ordered Sn0.25Ge0.75 [C2/m] by PET-OMat-S (machine-learned potential) => formation energy 0.06 eV/atom
zinc-blende GaP [F-43m], (110) surface, 3.8 Å film by PBEsol => electron affinity 3.81 eV; vs experimental value: electron affinity = 3.74 eV ((110) face, photoemission ionisation energy less the band gap)
magnesium zinc silicide (Mg2ZnSi2) [P2/c], (001) slab, 10.0 Å slab by r2SCAN => specific surface energy 0.76 J/m2
lead iron tantalum oxide (Pb2FeTaO6) [P4/mmm] by PBEsol (remark: not the ground state) => density of states within about 0.4 eV of the Fermi energy 0.263 states/eV per atom, electron spin polarization in an energy window around E_F -42.24 %, largest local spin magnetic moment μ_spin 3.043 μ_B; vs experimental value: Pb2FeTaO6 (alloy, R3m): ordered moment = 3.08 μB (for Fe, 10 K, neutron powder diffraction)
In3Ga3PAs5 [R3] by PBEsol => unit-cell parameter a 7.120 Å, c 20.44 Å
PtAl [P4/mmm], (110) surface, 4.5 Å film by LDA (remark: doubtful: it includes the strain energy of another functional's geometry) => specific surface energy 1.46 J/m2
ordered Y5Ge1.5Si1.5 [P-62m], point defect Y_i^×, relative to the pure elements, supercell of 32 atoms by PBE => energy of formation 3.21 eV
cesium rubidium cadmium arsenide (CsRbCd8As6) [P2/m] by PET-OMAD-S (machine-learned potential) => bulk modulus K 37 GPa
indium telluride (InTe) [P-6m2], sheet, 1 layer thick by r²SCAN+D3(BJ) => average distance from each atom to its closest neighbor 2.815 Å, vertical height h between the lowest and highest atoms 5.549 Å, unit-cell parameter a 4.311 Å
Hg2PBr(11-20) slab [R3m], 8.7 Å slab by PBE+D3 (remark: doubtful: it includes the strain energy of another functional's geometry) => specific surface energy 0.18 J/m2
titanium chromium oxide (TiCrO4) [Cmmm] by PBE => magnetic moment per atom 0.33 Bohr magnetons per atom
cesium rubidium zinc bromide (CsRbZn2Br6) [P-6m2] by PBEsol => average high-frequency dielectric constant 3.609, n_∞ (orientational average) 1.900, optical birefringence (extraordinary minus ordinary) 0.063
HgZrS3 [R-3c] by SCAN => volume per atom 22.6 Å³ per atom
ordered Si0.5Ge0.5 [Cm] by PBE => calculated widest band gap in the vicinity of the Fermi level 0.315 eV, calculated E_gap (HOMO-LUMO) 0.315 eV; vs experimental value: Si0.5Ge0.5 (alloy, amorphous): optical gap = 1.43 eV (film, hydrogenated a-Si,Ge:H, about 50 at.% Ge, magnetron sputtered, Tauc plot)
intermetallic CoPt(001) slab [P2/m], 19.4 Å slab by SevenNet-l3i5 (machine-learned potential) => specific surface energy 1.94 J/m2
Ga10PN5As4 [Pm] by PET-OMat-S (machine-learned potential) => volume per atom 17.0 Å³ per atom
palladium selenide (Pd4Se) [P-42_1c], (001) slab, 11.3 Å slab by LDA => workfunction 5.11 eV
BiSb3S3Te3, point defect Sn_Sb (site 2 of 3) in a sheet, 1 of 6 replaced by HSE06 (remark: doubtful) => workfunction 5.07 eV
ordered Sn0.5Si0.5O2(010) slab [Cmmm], 16.1 Å slab by rev-vdW-DF2 => ionization potential (IP) 7.34 eV
Ag, (11-20) film, about 7 Å thick, with Cu for the outermost Ag by PBEsol (remark: doubtful: the k-mesh, or the interpolation on it, may be too coarse) => density of states within about 0.2 eV of the Fermi energy 0.297 states/eV per atom
lithium tantalum niobium oxide (Li2TaNbO6) [R3] by PBEsol => maximum zone-centre vibrational frequency of the computational cell 894.7 cm^-1
intermetallic LiCu3 [I4/mmm] by PET-MAD-S 1.6 (machine-learned potential) => volume per atom 11.5 Å³ per atom
Be24HfMn [C2/m], neutral Hf-on-Be antisite (site 6 of 10), 26-atom cell, from the pure elements by AM05 (remark: doubtful: it includes the strain energy of another functional's geometry) => energy of formation 0.38 eV
Ca6As2Cl3Br3 [P-4m2], S substituting for Cl (site 2 of 2), 1 in 6 by PBEsol (remark: doubtful) => total spin moment per cell 0.473 μ_B, largest local spin magnetic moment μ_spin 0.061 μ_B
ordered Hf0.5Ti0.5O2(100) slab [Pmma], 7.8 Å slab by r2SCAN => electron affinity 4.24 eV
Zn2Ni2TiSiO8 [Imm2] by PBEsol => mean separation ⟨d⟩ between zinc and its 6 closest neighbors 2.086 Å
NbWS2Se2 [P-6m2], neutral W vacancy, 24-atom cell by r²SCAN+D3(BJ) => density of states within about 0.4 eV of the Fermi energy 0.643 states/eV per atom
HfZrSiGeO8 [I-4m2] by RPBE => formation energy -2.66 eV/atom
R8 Ge, point defect Ge_i^×, relative to the pure elements, supercell of 32 atoms by CHGNet 0.3.0 (machine-learned potential) => energy of formation 0.45 eV
intermetallic IrPtAl2(110) slab [P4/mmm], 6.1 Å slab by PBE => average distance from each atom to its closest neighbor 2.618 Å, vertical distance between the film's topmost and bottommost nuclei 4.265 Å, smallest interatomic separation 2.574 Å
niobium molybdenum boride (NbMoB4) [P6/mmm] by r2SCAN => density of states within about 0.4 eV of the Fermi energy 0.359 states/eV per atom
orthorhombic SnSe [Pnma], sheet, 2-layer by LDA => ionization potential (IP) 4.60 eV; vs experimental value: SnSe (orthorhombic (GeS-type, Pnma)): ionisation energy = 4.92 eV ((100) face, XPS secondary cut-off)